Ba2Li2STeF2 (space group #99) by rev-vdW-DF2 -> E_onset (α = 10 μm⁻¹) 3.741 eV, optical reflectance for 589 nm light 15.97 %, refractive index at 589 nm 2.331, k (589 nm) 0.000, refractive index at 193 nm 1.612, k (193 nm) 1.541
Ta4VFe5 (space group #123) by GGA-PBEsol (remark: without LO-TO splitting) -> highest optical phonon frequency at Γ 274 1/cm
osmium(IV) chloride (space group #65) by HSEsol -> calculated bandgap energy 1.9 eV
nickel orthogermanate (space group #227), +3% uniaxial deformation along [110] by rigid-ion Morse (force field) -> E_strain 6.625 meV per atom, longitudinal stress in uniaxial tension (+) or compression (−) 6.865 GPa
KH3Cu2S2O10 (space group #12) by GGA-PBEsol -> average volume per atom 10 Å³ per atom
Pb3CdSe4 (space group Amm2), at 4 GPa by GW (G0W0 from HSE06) -> E_onset (α = 10 μm⁻¹) 1.911 eV, optical reflectance for 589 nm light 48.32 %, refractive index at 193 nm 1.198, k (193 nm) 2.055
TaTiMoPd (space group #99), +3% shear, axes [100] and [001] by PBEsol+SOC -> density of electronic states g(E) within roughly 0.2 eV on either side of the Fermi level 0.804 states/eV per atom, mean Fermi speed 3.238 10⁵ m/s
Pt2BiN3 (space group P21) by LDA -> density of electronic states g(E) within roughly 0.4 eV on either side of the Fermi level 0.292 states/eV per atom
MgZn3Te4 (space group #215) by HSE06 -> calculated direct gap E_g,dir 2.266 eV, hole effective mass (harmonic mean over directions) 0.274 m0, VRH shear modulus G 20.42 GPa, Hill Young's modulus E_H 53.13 GPa, elastic constant C11 62.45 GPa, elastic constant C12 35.55 GPa [expt.: MgZn3Te4 (alloy, F-43m): band gap 2.4 eV (UV-vis-NIR transmittance)]
Cu2PtNiAl4 (space group Imma) by LDA -> density of electronic states g(E) within roughly 0.4 eV on either side of the Fermi level 0.247 states/eV per atom
BeHgZn2Se4 (space group #160), +2% uniaxial deformation along [0001] by GGA-PBEsol -> E_strain 2.718 meV per atom, longitudinal stress in uniaxial tension (+) or compression (−) 2.038 GPa
TaRe2Ga (space group #123) by WC -> average volume per atom 15 Å³ per atom
Ga3AlPAs3 (space group P3m1), -1% biaxial strain in the (10-10) plane by r²SCAN -> calculated direct gap E_g,dir 1.195 eV
CZSiS (space group #7), -1.5% uniaxial deformation along [100] by GGA-PBEsol -> average electron effective mass 0.21 m0
LaInS2 (space group #166) by HSE06 -> average electron effective mass 1.15 m0
Nb5Sb (space group #65) by GGA-PBEsol -> average volume per atom 18 Å³ per atom
tetragonal yttrium sulfofluoride by GGA-PBEsol -> elastic constant C33 186.0 GPa, elastic constant C44 59.09 GPa, Poisson's ratio (Voigt–Reuss–Hill average) 0.273, longitudinal sound velocity v_l (polycrystalline) 6.341 km/s, S-wave velocity of the polycrystalline material 3.545 km/s, Debye temperature from elastic constants 468.6 K
CuPtO3 (space group #65) by r²SCAN (remark: doubtful: two programs disagree under PBEsol) -> enthalpy of formation -0.7 eV atom⁻¹
Au3Ga (space group #62) by optB88-vdW (remark: doubtful: it includes the strain energy of another functional's geometry) -> relative energy vs. the Immm polymorph 5.48 meV per atom
CdZn5STe3Se2 (space group #6) by PET-OMat-S (machine-learned potential) -> lowest zone-center optical phonon frequency (negative if imaginary) 33.26 1/cm
IrCo2AgAl4 (space group #166) by HISS -> density of electronic states g(E) within roughly 0.2 eV on either side of the Fermi level 0.473 states/eV per atom
Fe2NiSn (space group #123) by HISS -> average volume per atom 14 Å³ per atom
CdO (space group Fm-3m) by GGA-PBEsol -> density of electronic states g(E) within roughly 0.2 eV on either side of the Fermi level 0.235 states/eV per atom, mean Fermi speed 2.388 10⁵ m/s
HgZn6Se7 (space group #160) by r²SCAN -> bulk modulus 62 GPa